{"formula": "paraelectric LiNbO3", "case": "at 4 GPa", "xc": "DFT-PBEsol", "calculated band gap [eV]": 2.6, "experimental value": "LiNbO3 (R3c) at ambient pressure: optical gap = 3.8 eV (single crystal, approximate, absorption edge at 330 nm)"}
{"formula": "HfZr2CN2", "sg": "C2", "xc": "DFT (LDA)", "calculated band gap [eV]": 0.0}
{"formula": "MoS2", "case": "sheet", "xc": "DFT-PBEsol", "calculated band gap [eV]": 1.8}
{"formula": "hexagonal LiNbO2", "sg": "P63/mmc", "case": "under biaxial strain of +1% in the (0001) plane", "xc": "RPBE", "calculated band gap [eV]": 1.6}
{"formula": "rhombohedral AgYS2", "sg": "R-3m", "xc": "HSE06@PBE", "calculated band gap [eV]": 3.1}
{"formula": "ordered InSe0.5S0.5", "case": "2D sheet", "xc": "DFT-r2SCAN", "calculated band gap [eV]": 2.1}
{"formula": "InAlNSb", "sg": "R3m", "xc": "revPBE+D3", "calculated band gap [eV]": 0.0}
{"formula": "InAl3As4", "sg": "P-43m", "case": "+1.5% uniaxial strain along [001]", "xc": "B3LYP", "calculated band gap [eV]": 2.3}
{"formula": "rhombohedral LiBiO3", "sg": "R-3c", "case": "using the LiNbO3 cell parameters", "xc": "HSE06@PBE", "calculated band gap [eV]": 2.5, "experimental value": "unstrained LiBiO3 (Pccn): optical gap = 1.63 eV (diffuse reflectance)"}
{"formula": "tetragonal B2SbN", "sg": "P-4m2", "xc": "HSE03", "calculated band gap [eV]": 0.0}
{"formula": "greenockite (CdS)", "case": "under biaxial strain of +1.2% in the (11-20) plane", "xc": "HSE06@PBE", "calculated band gap [eV]": 2.0, "experimental value": "unstrained CdS (wurtzite, P63mc): band gap = 2.5 eV (bulk)"}
{"formula": "orthorhombic GeSiCSn", "sg": "Pmn21", "case": "uniaxially strained by -2% along [001]", "xc": "DFT-PBEsol", "remark": "doubtful: the gap is so narrow that the bands may be crossed or inverted", "calculated band gap [eV]": 0.1}
{"formula": "TaVO5", "sg": "P21/m", "case": "at 10 GPa", "xc": "TPSS", "calculated band gap [eV]": 1.7}
{"formula": "hexagonal YNi2Al3", "sg": "P6/mmm", "case": "under biaxial strain of -1.5% in the (11-20) plane", "xc": "DFT-PBEsol", "calculated band gap [eV]": 0.0}
{"formula": "Sc2SeTe2", "sg": "P-6m2", "xc": "rSCAN", "remark": "doubtful: the gap is so narrow that the bands may be crossed or inverted", "calculated band gap [eV]": 0.1}
{"formula": "tetragonal CO2", "sg": "I-42d", "xc": "B3LYP", "calculated band gap [eV]": 10.2}
{"formula": "KLaZr2O6", "sg": "Amm2", "xc": "DFT-r2SCAN", "calculated band gap [eV]": 3.8}
{"formula": "beta-Si3N4", "sg": "P63/m", "xc": "HSE06@PBE", "calculated band gap [eV]": 5.7, "experimental value": "Si3N4 (amorphous): band gap = 5.0 eV (298 K)"}
{"formula": "trigonal MoSSe", "sg": "P-3m1", "case": "-4.5% (0001) biaxial strain, out-of-plane dimension fixed", "xc": "HSE06@PBE", "calculated band gap [eV]": 1.0, "experimental value": "MoSSe (Janus 1H monolayer, P3m1): optical gap = 1.75 eV (monolayer, 77 K, photoluminescence)"}
{"formula": "rhombohedral Sn4GeSeTe4", "sg": "R3m", "case": "at 4.5 GPa", "xc": "DFT-HSE06", "remark": "doubtful: the step to a band edge, which was taken from another method's bands, may not hold here", "calculated band gap [eV]": 0.2}
{"formula": "Mo2GaC MAX phase", "case": "+2.4% (0001) biaxial strain, out-of-plane dimension fixed", "xc": "LDA (VWN)", "calculated band gap [eV]": 0.0, "experimental value": "unstrained Mo2GaC (MAX phase, P63/mmc): band gap = 0 eV (a metal, no gap)"}
{"formula": "AgAu3O8", "sg": "Amm2", "xc": "revPBE+D3(BJ)", "remark": "doubtful: so small a gap may close between the k-points", "calculated band gap [eV]": 0.0}
{"formula": "beta-ZrNCl", "xc": "DFT-HSE06", "calculated band gap [eV]": 2.8, "experimental value": "band gap = 2.5 eV"}
{"formula": "W2Mo2Se3Te5", "sg": "P3m1", "case": "-1% uniaxial strain along [0001]", "xc": "rev-vdW-DF2", "calculated band gap [eV]": 0.4}